{"compound": "orthorhombic Cu3Pd", "space_group": "No. 25", "method": "optB88-vdW", "volume [Å³ per atom]": 12.9, "measured": "Cu3Pd (P4/mmm): volume 12.50 Å³/atom (diffraction)"}
{"compound": "Cs2SnH6", "space_group": "P-3m1", "method": "HSE06", "calculated smallest direct gap [eV]": 2.602, "hole mass (harmonic mean over directions) [m_e]": 1.115, "shear modulus (Hill average) [GPa]": 8.37, "Young's modulus (Hill average) [GPa]": 20.61, "elastic constant C11 [GPa]": 33.56, "elastic constant C12 [GPa]": 9.60}
{"compound": "hexagonal LuCaNaH6", "space_group": "No. 174", "system": "at 10 GPa", "method": "PET-OMat-S (machine-learned potential)", "volume [Å³ per atom]": 9.3}
{"compound": "rhombohedral BiTlF4", "space_group": "No. 166", "method": "r²SCANh", "calculated band gap [eV]": 5.03}
{"compound": "monoclinic CdNaCsO2", "space_group": "No. 12", "method": "MACE-MPA-0 (machine-learned potential)", "volume [Å³ per atom]": 20.7}
{"compound": "CaPdO3", "space_group": "P63mc", "method": "PBEsol", "remark": "without LO-TO splitting", "highest zone-center phonon frequency [cm⁻¹]": 653}
{"compound": "triclinic HgAgLiSiSe3Te", "space_group": "No. 1", "method": "PBEsol", "bulk modulus [GPa]": 40}
{"compound": "monoclinic PtSnZr2Se4Te4", "space_group": "No. 8", "method": "SevenNet-l3i5 (machine-learned potential)", "remark": "doubtful: it includes the strain energy of another functional's geometry", "formation energy [eV per atom]": -0.67}
{"compound": "hexagonal CuBeP", "space_group": "No. 186", "method": "r²SCAN", "lowest optical phonon at the zone centre (negative if imaginary) [cm⁻¹]": 42.61}
{"compound": "tetragonal SnAu2", "space_group": "No. 139", "method": "PET-OMAD-S (machine-learned potential)", "formation energy [eV per atom]": -0.10}
{"compound": "tetragonal Pt2Mn3", "space_group": "No. 123", "system": "+2% uniaxial strain along [100], other dimensions held", "method": "PBEsol", "remark": "not the ground state; doubtful; without LO-TO splitting", "highest zone-center phonon frequency [cm⁻¹]": 255}
{"compound": "tetragonal CuScMg2", "space_group": "No. 99", "method": "r²SCAN", "volume [Å³ per atom]": 19.6}
{"compound": "rhombohedral ordered CdS0.2Se0.6Te0.2", "space_group": "No. 160", "system": "+2.4% uniaxial strain along [11-20]", "method": "PBEsol", "energy relative to the unstrained cell [meV/atom]": 2.141, "uniaxial stress, positive in tension [GPa]": 1.012}
{"compound": "tetragonal ordered Sn0.5Si0.5O2", "space_group": "No. 82", "method": "r²SCAN", "calculated smallest direct gap [eV]": 4.212}
{"compound": "tetragonal MgNaP", "space_group": "No. 129", "method": "PBEsol", "formation energy [eV per atom]": -0.61}
{"compound": "cubic AlPtIrMn", "space_group": "No. 216", "method": "MS0", "formation energy [eV per atom]": -0.75}